Computed values

## Si<sub>3</sub>Ge<sub>2</sub>Sn in No. 156
PBEsol results
a-axis length: 4.016 Å
length of lattice vector c: 9.905 Å
theoretical density: 4.180 g cm⁻³
avg. NN distance r<sub>NN</sub>: 2.427 Å
min. Ge–1NN distance: 2.439 Å
longest Ge bond length in the first coordination shell: 2.546 Å

## LiMgGa<sub>2</sub> in No. 10
r2SCAN results
electronic DOS in a window of about ±0.4 eV centered on the Fermi energy: 0.288 states/eV per atom

## EuZn<sub>2</sub>Ge<sub>2</sub> in No. 129, +1.5% shear, axes [110] and [001]
PBE results
remark: doubtful
electronic DOS in a window of about ±0.2 eV centered on the Fermi energy: 0.481 states/eV per atom
electron spin polarization in an energy window around E<sub>F</sub>: 54.05 %

## CdTiO<sub>2</sub>Cl<sub>2</sub> in No. 25
vdW-DF-cx results
remark: doubtful
harmonic mean of the directional hole effective masses: 1.278 m_0

## CuAlTi<sub>2</sub>O<sub>6</sub> in No. 146, +2.4% equibiaxial strain in (0001), other strain components zero
PBEsol results
remark: doubtful
ε(0): 34

## TiNb<sub>2</sub>N<sub>3</sub> in No. 164
PET-OMAD-S (machine-learned potential) results
remark: without LO-TO splitting
top zone-centre optical mode: 592 cm-1

## PtZnSi<sub>2</sub> in No. 164
r2SCAN results
density of states at the Fermi energy: 0.403 states/eV per atom
average Fermi velocity: 8.043 10⁵ m/s

## vanadium(III) oxide bromide, 2D form, +0.75% in-plane biaxial strain
LDA results
magnetic moment per atom: 0.7 μ_B/atom

## MgCdZnTe<sub>3</sub> in No. 156
PBE results
incompressibility: 37 GPa

## ordered Sn<sub>0.25</sub>Si<sub>0.75</sub>O<sub>2</sub> in No. 71
r2SCAN results
heat of formation: -2.5 eV/atom

## NbW<sub>2</sub>MoSe<sub>8</sub> in No. 25
GFN1-xTB (tight binding) results
lowest zone-centre optic mode frequency (negative when imaginary): 18.39 cm-1

## BN, sheet, +2% biaxial strain in its plane
Tersoff (force field) results
strain energy per atom: 23.20 meV/atom
average in-plane stress σ<sub>2D</sub> (+ tensile, − compressive): 6.556 N/m

## BaCaHf<sub>2</sub>O<sub>6</sub> in No. 123
PBEsol results
remark: without LO-TO splitting
top zone-centre optical mode: 808 cm-1

## SrCoCO<sub>2</sub> in No. 123
PET-OMat-S (machine-learned potential) results
incompressibility: 125 GPa

## ordered Mg<sub>0.5</sub>Zn<sub>0.5</sub>O in No. 156
r2SCAN results
C<sub>33</sub>: 180.5 GPa
C<sub>44</sub>: 47.12 GPa
Hill-averaged Poisson ratio: 0.348
speed of sound (longitudinal, polycrystalline): 6.811 km/s
transverse sound velocity v<sub>t</sub> of the polycrystalline aggregate: 3.291 km/s
Debye temperature from elastic wave velocities: 483.6 K

## CdHg2STe2 in P3m1
LDA results
heat of formation: -0.2 eV/atom

## beta-GaS in P63/mmc, +0.75% uniaxial strain along [1-100]
PBE+D3(BJ) results
a-axis length: 3.605 Å
length of lattice vector c: 15.39 Å
theoretical density: 3.921 g cm⁻³
avg. NN distance r<sub>NN</sub>: 2.341 Å
min. S–1NN distance: 2.341 Å
longest S bond length in the first coordination shell: 2.346 Å
experimental value: unstrained GaS (hexagonal (lamellar), P63/mmc): density = 3.86 g/cm³; unstrained GaS (hexagonal, P63/mmc): a = 3.57, c = 15.4 Å

## HfMoO<sub>5</sub> in No. 107
revPBE results
heat of formation: -2.4 eV/atom

## MoSeTe, 2D form
PBEsol results
remark: doubtful
valence band maximum below the vacuum level: 4.9 eV

## CsCl-type IrAl
AM05 results
remark: doubtful
electronic DOS in a window of about ±0.2 eV centered on the Fermi energy: 0.267 states/eV per atom

## L12 TaIr3 in Pm-3m
LDA results
average volume per atom: 14 Å³/atom
experimental value: volume = 14.70 Å³/atom (diffraction)

## CaGeS2 in R-3m
SevenNet-0 (machine-learned potential) results
heat of formation: -1.1 eV/atom

## RbCoHfF<sub>7</sub> in No. 63
PBE+U results
a-axis length: 6.558 Å
b lattice parameter: 10.95 Å
length of lattice vector c: 8.277 Å

## alpha′-Ag<sub>3</sub>In, ε_[001] = +3%, uniaxial
PBE results
electronic DOS in a window of about ±0.2 eV centered on the Fermi energy: 0.306 states/eV per atom
average Fermi velocity: 11.68 10⁵ m/s

## HgMg<sub>3</sub>S<sub>2</sub>Se<sub>2</sub> in No. 25
LDA results
remark: doubtful
harmonic mean of the directional hole effective masses: 0.479 m_0

## W<sub>2</sub>Al in No. 136, +1% equibiaxial strain in (110), other strain components zero
PBE results
electronic DOS in a window of about ±0.4 eV centered on the Fermi energy: 0.548 states/eV per atom
strain energy per atom: 5.256 meV/atom
mean in-plane stress σ<sub>∥</sub> (positive = tensile): 5.298 GPa

## Ta<sub>3</sub>NiSi<sub>4</sub> in No. 6
PET-OMat-S (machine-learned potential) results
incompressibility: 176 GPa

## LaY in No. 160, biaxial ε<sub>∥</sub> = -1.5%, (0001) plane
LDA results
electronic DOS in a window of about ±0.2 eV centered on the Fermi energy: 1.343 states/eV per atom
strain energy per atom: 3.787 meV/atom
mean in-plane stress σ<sub>∥</sub> (positive = tensile): -1.334 GPa

## SnSi<sub>6</sub>C<sub>7</sub> in No. 160, +2% equibiaxial strain in (0001), other strain components zero
r2SCAN results
electron effective mass m*: 0.39 m_0

## ordered In<sub>0.75</sub>Al<sub>0.25</sub>As in No. 160, biaxial ε<sub>∥</sub> = -0.75%, (0001) plane
PBE results
strain energy per atom: 1.131 meV/atom
mean in-plane stress σ<sub>∥</sub> (positive = tensile): -0.853 GPa

## columbium carbide in No. 186
r2SCAN results
theoretical density: 6.200 g cm⁻³
avg. NN distance r<sub>NN</sub>: 2.083 Å
a-axis length: 3.447 Å
length of lattice vector c: 16.39 Å
average nearest-neighbor distance at the 4-coordinate Nb site: 2.091 Å
experimental value: NbC (B1 (NaCl), Fm-3m): density = 7.79 g/cm³

## wurtzite-derived zinc silicon nitride
r2SCAN results
calculated band gap: 3.9 eV